Simulation summary

Compound & Space group & System & Functional & Remark & Calculated band gap [eV] & experimental value \\
\hline
LaOSbSe$_2$ & #129 & - & HSE06 & - & 0.17 & band gap 1.0 eV (powder, diffuse reflectance) \\
vacancy-ordered double perovskite rubidium hexabromostannate & - & - & HSE06 & - & 2.35 & - \\
Ge2As2Se5 & P-3m1 & start: r²SCAN & GW (G0W0 from r2SCAN) & - & 0.76 & - \\
cadmium aluminate & #148 & - & HSE06 with spin-orbit coupling & - & 4.49 & - \\
HoNd$_3$O$_{14}$Zr$_4$ & #166 & - & HSE06 & 4f levels left out & 4.88 & - \\
CrO$_{32}$Sc$_7$V$_8$ & #5 & - & r²SCAN & - & 2.01 & - \\
ClF$_4$NO & #108 & - & HSE06 & - & 3.92 & - \\
Co$_2$Y$_{13}$ & #12 & - & r²SCAN & - & 0.00 & - \\